Computed values

When In1 Mo3 S3 (#176) is calculated with LDA (remark: without LO-TO splitting), the highest optical phonon frequency at Γ is 370 cm-1.

When C1 Fe4 (#221) is calculated with PET-OMat-S (machine-learned potential) (remark: without LO-TO splitting), the highest optical phonon frequency at Γ is 656 cm-1.

We ran PBE on a sheet of InGaS2 (-1% biaxial strain in its plane) (remark: without LO-TO splitting) and found that its highest optical phonon frequency at Γ is 327 cm-1.

We ran LDA on Bi1 Sb1 Se2 Te1 (#160) (remark: without LO-TO splitting) and found that its highest optical phonon frequency at Γ is 183 cm-1. In the lab, it shows a highest zone-centre phonon of 186.6 cm⁻¹ (5 K, polarised Raman scattering).

When Si3Ge5 (P-43m) is calculated with LDA (remark: without LO-TO splitting), the highest optical phonon frequency at Γ is 410 cm-1.

We ran PET-OMat-S (machine-learned potential) on Fe2 Th1 (#227) (remark: without LO-TO splitting) and found that its highest optical phonon frequency at Γ is 216 cm-1.

When tetragonal PTO (#99) is calculated with PET-MAD-S 1.6 (machine-learned potential) (remark: without LO-TO splitting), the highest optical phonon frequency at Γ is 703 cm-1. Experiment gives it a highest zone-centre phonon of 794 cm⁻¹ (tetragonal, single crystal, A1(LO3) mode, Raman).

When B1 Ca1 Pd6 Zr1 (#99) is calculated with PET-OMat-S (machine-learned potential) (remark: without LO-TO splitting), the highest optical phonon frequency at Γ is 523 cm-1.

When half-Heusler HfPtGe is calculated with PET-MAD-S 1.6 (machine-learned potential) (remark: without LO-TO splitting), the highest optical phonon frequency at Γ is 190 cm-1.

When ordered In0.2Ga0.8As0.2Sb0.8 (#160) is calculated with PET-MAD-S 1.6 (machine-learned potential) (remark: without LO-TO splitting), the highest optical phonon frequency at Γ is 251 cm-1.

When HgZn3S4 (Pm) (+3% biaxial strain in the (010) plane, other dimensions held) is calculated with r2SCAN (remark: without LO-TO splitting), the highest optical phonon frequency at Γ is 312 cm-1.

We ran PBEsol on SrBiO2I (Cmcm) (+0.5% biaxial strain in the (010) plane) (remark: without LO-TO splitting) and found that its highest optical phonon frequency at Γ is 518 cm-1.

We ran PET-OMat-S (machine-learned potential) on ordered Mg0.5Zn0.5Se (#166) (remark: without LO-TO splitting) and found that its highest optical phonon frequency at Γ is 252 cm-1.

We ran WC on Bi2AlFeO6 (R3) (remark: not the ground state; without LO-TO splitting) and found that its highest optical phonon frequency at Γ is 679 cm-1.

We ran PBE on zinc-blende gallium(III) arsenide (-2.4% biaxial strain in the (001) plane, other dimensions held) (remark: without LO-TO splitting) and found that its highest optical phonon frequency at Γ is 269 cm-1. Measurements on unstrained GaAs (F-43m) find a highest zone-centre phonon of 267.5 cm⁻¹ (zone-centre TO phonon).

When Al2 As1 In1 P2 (#156) is calculated with SevenNet-l3i5 (machine-learned potential) (remark: without LO-TO splitting), the highest optical phonon frequency at Γ is 392 cm-1.